Simulation summary

[r²SCAN] monoclinic Li₂Cd₃SiAs₄ [C2]: crystal density = 5.10 g/cm^3, decomposition energy ΔEd (compound minus competing phases) = 46 meV per atom, cohesion energy = 2.64 eV per atom
[r²SCAN+rVV10] tetragonal thallium tetrachloroaurate [P4/mcc]: lowest optical phonon frequency at Γ = -11 cm^-1, frequency of the highest optical mode at the Γ point (LO–TO splitting included) = 357 cm^-1
[r²SCAN] hexagonal LiY₃SiS₇ [P6₃]: computed band-gap energy = 2.67 eV
[GGA-PBEsol] LiCaCd [Imm2]: atomic volume = 24.9 A^3/atom
[r²SCAN+rVV10] orthorhombic SrBi₂S₄ [Pnma], temperature: 300: c-axis lattice thermal conductivity at 300 K from the Boltzmann transport equation with r2SCAN = 0.68 W m⁻¹ K⁻¹
[r²SCAN+rVV10] hexagonal CaCuP [P6₃/mmc]: crystal density = 4.11 g/cm^3, decomposition energy ΔEd (compound minus competing phases) = -126 meV per atom, cohesion energy = 4.30 eV per atom, N(EF) = 0.04 per eV per atom
[r²SCAN+D4] HfNI [Pmmn]: crystal density = 7.32 g/cm^3, decomposition energy ΔEd (compound minus competing phases) = -123 meV per atom
[HSE] orthorhombic magnesium orthogermanate [Imma]: atomic volume = 10.3 A^3/atom [measured: Mg2GeO4 (Fd-3m): volume = 10.01 Å³/atom (diffraction)]